monoclinic calcium lead bromide CaPb₂Br₆ [No. 12] / GLLB-SC / computed Eg (direct) 5.574 eV
rhombohedral zirconium mercury sulfide ZrHgS₂ (11-20) surface [No. 166], slab thickness = 7.2 Å / HSE12s / computed Eg (direct) 1.098 eV
tetragonal gallium tin telluride Ga₂SnTe (110) surface [No. 122], slab thickness = 6.5 Å / HLE16 / computed Eg (direct) 0.665 eV
trigonal hafnium tin selenide Hf₂SnSe₆ [No. 162], 2D slab, 1L nanosheet / HSE06+D3 / computed Eg (direct) 1.487 eV
radium oxide, (11-20) slab, thickness ≈ 12 Å, Ba substituted for the outermost Ra / HSEsol+SOC / computed Eg (direct) 2.095 eV
orthorhombic InSbTe₃ [No. 62], 2D slab, 2-layer-thick film / DFT (LDA) / computed Eg (direct) 0.782 eV
orthorhombic Cd₃Se₂Te (010) surface [No. 44], slab thickness = 6.6 Å / DFT-HSE06 / computed Eg (direct) 2.016 eV
GeP [R-3m] / HSE06+D3(BJ) (remark: doubtful) / computed Eg (direct) 1.595 eV [experiment: GeP (C2/m): band gap = 0.9 eV]
cubic dimagnesium carbide [No. 225] / HISS / computed Eg (direct) 2.866 eV
orthorhombic Ca₂MgAsSb [No. 36] / DFT-r2SCAN / computed Eg (direct) 1.530 eV
orthorhombic WSTe [No. 44] / r2SCAN+D3(BJ) / computed Eg (direct) 1.272 eV
lead cadmium telluride Pb₄CdTe₅, (100) slab, approx. thickness: 8 Å, orientation: {322} (parent cubic basis) / HISS / computed Eg (direct) 1.126 eV
Cd4SSe2Te [I-42m], (100) surface, 9.2 Å film / DFT-HSE06 (remark: doubtful: the cell's symmetry or starting geometry may have kept it from a lower structure) / computed Eg (direct) 1.103 eV
tetragonal SrAgBi intermetallic [No. 129], (001) slab, slab thickness = 7.5 Å / DFT-HSE06 / computed Eg (direct) 0.150 eV
monoclinic HgZn₄SeTe₄ [No. 8] / DFT-HSE06 / computed Eg (direct) 1.323 eV
cubic LaNiBi intermetallic [No. 216], (110) slab, slab thickness = 11.7 Å / DFT-HSE06 / computed Eg (direct) 0.439 eV
monoclinic ordered MoSe₁.₅Te₀.₅ [No. 12] / HISS+SOC / computed Eg (direct) 1.529 eV / direction-averaged hole mass mh (harmonic mean) 0.988 m₀ [experiment: MoSe1.5Te0.5 (alloy, P63/mmc): optical gap = 1.42 eV (1 layer, photoluminescence peak)]
monoclinic GaAlSSe₂ (010) surface [No. 9], slab thickness = 11.5 Å / HSE12s+SOC / computed Eg (direct) 3.025 eV
Cd2ZnSeTe2 [Cmc21], (100) surface, 19.8 Å film / r2SCAN+D3(BJ)-ATM / computed Eg (direct) 1.718 eV
monoclinic Sn₄GeS₄Se₆ [No. 8], 2D slab, 1L nanosheet / HSE06+D3(BJ) / computed Eg (direct) 1.357 eV / direction-averaged hole mass mh (harmonic mean) 0.332 m₀
monoclinic ordered Mg₀.₅Cd₀.₅Te (010) surface [No. 12], slab thickness = 4.2 Å / DFT-HSE06 / computed Eg (direct) 1.895 eV
monoclinic PbGeI₄ [No. 12], 2D slab, 1L nanosheet / DFT-HSE06 / computed Eg (direct) 3.376 eV
rhombohedral GeBi₂Se₄ [No. 166] / HSE12 / computed Eg (direct) 1.019 eV
rhombohedral ordered ZnS₀.₇₅Te₀.₂₅ (11-20) surface [No. 160], slab thickness = 3.9 Å / HSE12s+SOC / computed Eg (direct) 3.745 eV
mercury zinc sulfide HgZn₂S₃, (11-20) slab, around 8 Å in thickness, indices relative to the ordered structure's axes, outermost S exchanged for Te / TASK / computed Eg (direct) 2.680 eV
orthorhombic silver gold sulfide Ag₃AuS₂ (010) surface [No. 72], slab thickness = 6.3 Å / HSE12+SOC / computed Eg (direct) 3.437 eV
trigonal Nb₃TeI₇ [No. 156] / rev-vdW-DF2 / computed Eg (direct) 0.470 eV
orthorhombic Zn₃S₂Te (010) surface [No. 44], slab thickness = 11.9 Å / DFT (LDA) / computed Eg (direct) 1.155 eV
tetragonal titanium platinum gallium antimonide Ti₂Pt₂GaSb [No. 122] / HSE12s / computed Eg (direct) 1.247 eV
monoclinic Sn₂PtS₅Se [No. 8] / vdW-DF-C09 / computed Eg (direct) 1.308 eV
ScAlTa2O8 [Cmmm], (010) surface, 10.1 Å film / DFT-HSE06 / computed Eg (direct) 3.717 eV
paratellurite (tellurium dioxide), (100) slab, slab thickness = 9.7 Å / HSE03 / computed Eg (direct) 3.810 eV [experiment: bulk TeO2 (alpha-TeO2 (paratellurite), P41212): smallest direct gap = 3.79 eV (powder, diffuse reflectance spectroscopy)]